We ran MACE-MPA-0 (machine-learned potential) on LuBiIn2O6 (space group P-3m1) and found that its atomic volume is 15 Å3/atom.
We ran PW91 on A15 Ti₃Ir (space group Pm3̄n, no. 223) and found that its density of electronic states g(E) within roughly 0.2 eV on either side of the Fermi level is 1.406 states/eV per atom.
We ran MEAM (force field) on PdCo (space group R3̄m, no. 166) (-0.75% biaxial strain parallel to (0001)) (remark: not the ground state) and found that its atomic volume is 13 Å3/atom.
We ran SevenNet-0 (machine-learned potential) on In₂CO (space group P3m1, no. 156) and found that its compression modulus is 109 GPa.
We ran PBEsol on CdHgZn2S4 (space group P3m1) and found that its theoretical electronic band gap is 0.7 eV.
We ran rigid-ion Morse (force field) on BaAl₂TiO₆ (space group P4/mmm, no. 123) and found that its atomic volume is 11 Å3/atom.
When YAlZrO₅ (space group Amm2, no. 38) (at 6 gigapascals) is calculated with r2SCAN, the average electron effective mass is 0.70 m₀.
We ran rev-vdW-DF2 on strontium zirconate (space group Pnma, no. 62) (+1.5% strain applied along the [010] axis) and found that its atomic volume is 14 Å3/atom. Measurements on unstrained SrZrO3 (Pnma) find a volume of 13.79 Å³/atom (diffraction).
When HfZr₂S₆ (space group P3̄m1, no. 164) (shear strain of +2.25% between the [11̄00] and [112̄0] directions) is calculated with rev-vdW-DF2, the directional harmonic mean hole mass ⟨1/mh*⟩⁻¹ is 0.694 m₀, the strain energy Es is 1.985 meV/atom and the shear stress component is 1.260 GPa.
When TiGe (space group P4/nmm, no. 129) (at the lattice parameters of TiCu) is calculated with vdW-DF2, the DOS(EF) is 1.053 states/eV per atom and the mean Fermi speed is 3.569 10⁵ m/s.
When Sr₂HfPbO₆ (space group Fm3̄m, no. 225) is calculated with MACE-MPA-0 (machine-learned potential), the Voigt–Reuss–Hill shear modulus is 74.54 GPa, the Hill Young's modulus EH is 190.6 GPa, the elastic modulus C11 is 271.3 GPa, the elastic modulus C12 is 79.68 GPa, the elastic modulus C44 is 62.97 GPa and the Poisson's ratio νH in the Hill approximation is 0.279.
We ran PBEsol on ordered In₀.₆Ga₀.₄P (space group I4̄m2, no. 119) and found that its theoretical electronic band gap is 0.6 eV.